C40 TaSi2
functional: DFT-HSE06
volume per atom: 14.4 Å^3/atom
measured: volume = 14.47 Å³/atom (diffraction)

MgCd2BeSSe3 (space group #6)
functional: DFT-HSE06
volume per atom: 24.2 Å^3/atom

rock-salt ZrN (space group Fm-3m), +1.2% uniaxial strain along [001]
functional: PET-OMat-S (machine-learned potential)
volume per atom: 12.2 Å^3/atom
measured: unstrained ZrN (Fm-3m): volume = 11.99 Å³/atom (diffraction)

Sn4SeTe7 (space group Cm)
functional: r²SCAN+rVV10
volume per atom: 32.4 Å^3/atom